compound; space group; system; measured; method; bulk modulus B [GPa]
MoCrB; P4/nbm; superlattice period 2 + 2; -; PBEsol; 305
SnIn₂LiSr; I4mm; -; -; PET-OMat-S (machine-learned potential); 30
Mo₂Nb; P3̄m1; -; -; SevenNet-0 (machine-learned potential); 236
GaZnLiRh; P1̄; superlattice period 2 + 2; -; PET-OMAD-S (machine-learned potential); 100
Na₂K₂PoTe; P4mm; superlattice period 1 + 1; -; PBEsol; 17
3R-tungsten diselenide; R3m; -; WSe2 (P63/mmc): bulk modulus = 72 GPa; rVV10; 51
ordered Mo₀.₅W₀.₅CrNi; Pmma; superlattice period 2 + 2; -; PET-OMat-S (machine-learned potential); 242
ScYN₂; P4/nmm; superlattice period 2 + 2; -; PBEsol; 183
NiCoPt₂Pd₂; P4mm; superlattice period 1 + 1; -; PET-OMat-S (machine-learned potential); 182
AgLaPd2Al2; P-3m1; -; -; SevenNet-l3i5 (machine-learned potential); 97
ZrCeS₄; P4/mmm; superlattice period 1 + 1; -; PET-OMat-S (machine-learned potential); 88
SrNiPdGaSi; Pma2; 2 + 2 superlattice; -; SevenNet-0 (machine-learned potential); 84
Ni₂MnNb; I4/mmm; -; -; PET-OMat-S (machine-learned potential); 123
ordered Al₀.₅In₀.₅Se; P4/mmm; superlattice period 1 + 1; -; MACE-MPA-0 (machine-learned potential); 45
Co2Ni2SnSi; Pmc21; 1 + 1 superlattice; -; MACE-MPA-0 (machine-learned potential); 166
Al₃ZrHf; Cc; superlattice period 2 + 2; -; MACE-MPA-0 (machine-learned potential); 120
wurtzite cadmium selenide; -; -; bulk modulus = 53 GPa; HSE06; 51
galena (lead sulfide); Fm3̄m; -; bulk modulus = 52.9 GPa; PET-MAD-S 1.6 (machine-learned potential); 57
ordered Cu₃Si₀.₅Ge₀.₅; Pmm2; superlattice period 1 + 1; -; PET-MAD-S 1.6 (machine-learned potential); 133
OsN2; Pnnm; -; bulk modulus = 358 GPa (synchrotron XRD in diamond-anvil cell); PET-OMat-S (machine-learned potential); 353
InCdSr₄Si₂; Pmm2; superlattice period 1 + 1; -; PET-OMAD-S (machine-learned potential); 33
ordered Zn₀.₅Cd₀.₅Se₀.₂₅Te₀.₇₅; R3m; superlattice period 2 + 2; -; MACE-MPA-0 (machine-learned potential); 40
Ir₃Ge₂; P3̄m1; -; -; PET-OMat-S (machine-learned potential); 205
GaAlAu₂Ba; P2₁/m; superlattice period 2 + 2; -; MACE-MPA-0 (machine-learned potential); 58